DFT results

rhombohedral AlGaS3 (R32, No. 155), neutral Al_Ga, 40-site supercell, all Δμ = 0 relative to the elemental phases; PBEsol; defect formation enthalpy ΔHf -1.34 eV
monoclinic Zn2GeSi2O8 (C2/m, No. 12), Sb_Si, Sb doping level: 16.7%; r²SCAN; lattice constant a 12.25 Å; cell length b 2.861 Å; c-axis lattice parameter 9.449 Å; average distance from the dopant site to its 6 nearest neighbors 2.115 Å; relative change in mean atomic volume 3.125 %
tetragonal distrontium stannate (P42/ncm, No. 138); PBEsol0; calculated widest DOS gap near the Fermi level EF 5.516 eV; calculated energy separation between the highest filled and lowest empty states 5.516 eV [experiment: Sr2SnO4 (Cmce): optical gap = 4.6 eV (roughly, at an unstated temperature, by optical absorption)]
orthorhombic Pt3MnSr2Si4 (C222, No. 21), Co_Pt (4-fold site), substitution level 1/9; PBEsol (remark: doubtful); density of electronic states g(E) within roughly 0.4 eV on either side of the Fermi level 0.579 states/eV per atom; near-EF spin polarization -11.95 %; net μ_spin per cell 6.06 μ_B; maximum local spin moment 2.282 μ_B
β-gallium mononitride; DD-r2SCANH; calculated widest DOS gap near the Fermi level EF 3.484 eV; calculated energy separation between the highest filled and lowest empty states 3.484 eV [experiment: band gap = 3.3 eV (zincblende, 0 K)]
BaZn2Sb2 (P-3m1); MGGAC; calculated bandgap 0.40 eV
tetragonal Mo2WTa (P4/mmm, No. 123); r2SCAN-L; density of electronic states g(E) within roughly 0.4 eV on either side of the Fermi level 0.479 states/eV per atom
tetragonal InCuMg2S4 (100) surface (I-42m, No. 121), 14.0-Å-thick slab; r²SCAN; ionization potential (IP) 5.15 eV
orthorhombic TiHf2N2O3 (Amm2, No. 38), neutral V_Hf (site 1 of 3), cell size N_atoms = 48; r2SCAN+rVV10 (remark: doubtful); calculated widest DOS gap near the Fermi level EF 0.943 eV
monoclinic InTa5 (C2/m, No. 12), Mo_Ta (site 1 of 3), substitution level 1/20; r²SCAN; lattice constant a 4.665 Å; cell length b 13.74 Å; c-axis lattice parameter 3.434 Å; average distance from the dopant site to its 8 nearest neighbors 2.820 Å; relative change in mean atomic volume -0.687 %
chalcopyrite AgGaS2 (I-42d); HSE06; calculated widest DOS gap near the Fermi level EF 2.275 eV; calculated energy separation between the highest filled and lowest empty states 2.275 eV [experiment: band gap = 2.68 eV (chalcopyrite)]
monoclinic Pt2Rh3Ru2 (C2/m, No. 12); r2SCAN+SOC; volume 14.1 A^3/atom
monoclinic HgCsBrCl2 (P21/m, No. 11); r²SCAN; hole effective mass (harmonic mean over directions) 1.262 m_0
TaPt4 (I4/m), (001) surface, 11.7 Å film; r²SCAN; WF 5.07 eV
Sn3As2Se6 (P-3), Sb substituting for Sn (6-fold site), 1 in 9; r²SCAN; substitutional energy 1.24 eV
triclinic Y5LaSb4As2 (P1, No. 1); PET-OMAD-S (machine-learned potential); formation energy per atom -1.28 eV per atom
orthorhombic SnNb5 (100) surface (Cmmm, No. 65), 6.9-Å-thick slab; PBEsol; density of electronic states g(E) within roughly 0.2 eV on either side of the Fermi level 1.094 states/eV per atom
tetragonal Al4NiPt3 (P4/mmm, No. 123), neutral V_Pt (14-fold site), 32-site supercell, all Δμ = 0 relative to the elemental phases; vdW-DF2 (remark: doubtful: it includes the strain energy of another functional's geometry); defect formation enthalpy ΔHf 0.20 eV
rhombohedral SnPd4Sc2Mg (11-20) surface (R-3m, No. 166), 4.6-Å-thick slab; r²SCAN (remark: doubtful); density of electronic states g(E) within roughly 0.2 eV on either side of the Fermi level 0.502 states/eV per atom
rhombohedral GaInPdBa (11-20) surface (R3m, No. 160), 4.5-Å-thick slab; SevenNet-l3i5 (machine-learned potential); specific surface energy 0.50 J m-2
monoclinic Na2HOBr (010) surface (P21/m, No. 11), 7.4-Å-thick slab; r2SCAN+D4; specific surface energy 0.39 J m-2
tetragonal silver zinc phosphate (100) surface (I-4, No. 82), 7.7-Å-thick slab; SCAN+rVV10 (remark: doubtful: it includes the strain energy of another functional's geometry); specific surface energy 0.74 J m-2
monoclinic KH3O2 (P21/c, No. 14), neutral V_O (3-fold site), 24-site supercell, all Δμ = 0 relative to the elemental phases; HSE06; defect formation enthalpy ΔHf 3.84 eV
monoclinic Al4In4P6SbAs (Cm, No. 8); HSE06; calculated bandgap 0.84 eV